B2 AuZn in Pm-3m by PET-OMAD-S (machine-learned potential) -> Voigt–Reuss–Hill shear modulus 20.46 GPa, modulus of elasticity (Hill average) 58.32 GPa, elastic stiffness constant C11 135.3 GPa, elastic stiffness constant C12 127.6 GPa, elastic stiffness constant C44 51.18 GPa, polycrystalline Poisson's ratio ν (Hill average) 0.425 [lab value: C11 147.4 GPa (single crystal, experiment), C12 126.3 GPa (single crystal, ultrasonic pulse echo), C44 66.6 GPa (single crystal, 0 K, resonant ultrasound spectroscopy)]